{"compound": "CsRb2Ir3S6", "space_group": "Cm", "method": "HSE06", "ΔHf [eV per atom]": -0.82}
{"compound": "ordered GaTa0.5Nb0.5O4", "space_group": "Cm", "method": "LDA", "remark": "doubtful: it includes the strain energy of another functional's geometry", "formation energy referenced to the C2/m phases of GaNbO4 and GaTaO4 [meV per atom]": -0.048}
{"compound": "Al2O3", "space_group": "P63/mmc", "system": "at 12 GPa", "method": "PBEsol", "remark": "without LO-TO splitting", "ω_max(Γ) [cm^-1]": 903, "expt.": "Al2O3 (corundum, R-3c) at ambient pressure: highest zone-centre phonon 751 cm⁻¹ (ceramic, Raman backscattering)"}
{"compound": "ordered Si0.5Ge0.5", "space_group": "P3m1", "system": "at 4.5 GPa", "method": "Tersoff (force field)", "frequency of the lowest Γ-point optical mode (negative values denote imaginary frequencies) [cm^-1]": 71.89}
{"compound": "MgPt2In", "space_group": "I4/mmm", "system": "-1.5% equibiaxial strain in (001)", "method": "SevenNet-l3i5 (machine-learned potential)", "remark": "without LO-TO splitting", "ω_max(Γ) [cm^-1]": 273}
{"compound": "Zn2Si", "space_group": "R-3m", "method": "optB88-vdW", "atomic volume [Å³/atom]": 16.6}
{"compound": "Sn2PtS3Se3", "space_group": "Cm", "system": "at 1 GPa", "method": "HSE06", "computed energy band gap [eV]": 1.45}
{"compound": "Ruddlesden–Popper Sr3Ti2O7", "system": "+0.8% equibiaxial strain in (001)", "method": "r²SCAN", "frequency of the lowest Γ-point optical mode (negative values denote imaginary frequencies) [cm^-1]": 15.79, "one-third of the trace of the high-frequency dielectric tensor": 4.897, "directionally averaged long-wavelength refractive index": 2.213, "double refraction (ne − no)": -0.036, "expt.": "unstrained Sr3Ti2O7 (I4/mmm): electronic permittivity 4.7 (powder, infrared reflectivity fit)"}
{"compound": "AuS", "space_group": "C2/m", "system": "-0.75% equibiaxial strain in (100)", "method": "LDA", "remark": "doubtful: it relaxed to a cell whose proportions differ from the given one's by over 8%", "E_strained − E_unstrained [meV per atom]": 0.501, "average in-plane stress (tensile positive) [GPa]": -0.519}
{"compound": "Sr2ZnI6", "space_group": "C2/m", "method": "r²SCAN+rVV10", "effective mass of electrons [m₀]": 0.60}
{"compound": "TaWS2Te2", "space_group": "P3m1", "method": "r²SCAN", "remark": "doubtful: it includes the strain energy of another functional's geometry", "ΔHf [eV per atom]": -0.57}
{"compound": "Ti2BP", "space_group": "P63/mmc", "method": "revTPSS", "density of electronic states g(E) within roughly 0.2 eV on either side of the Fermi level [states/eV per atom]": 0.309}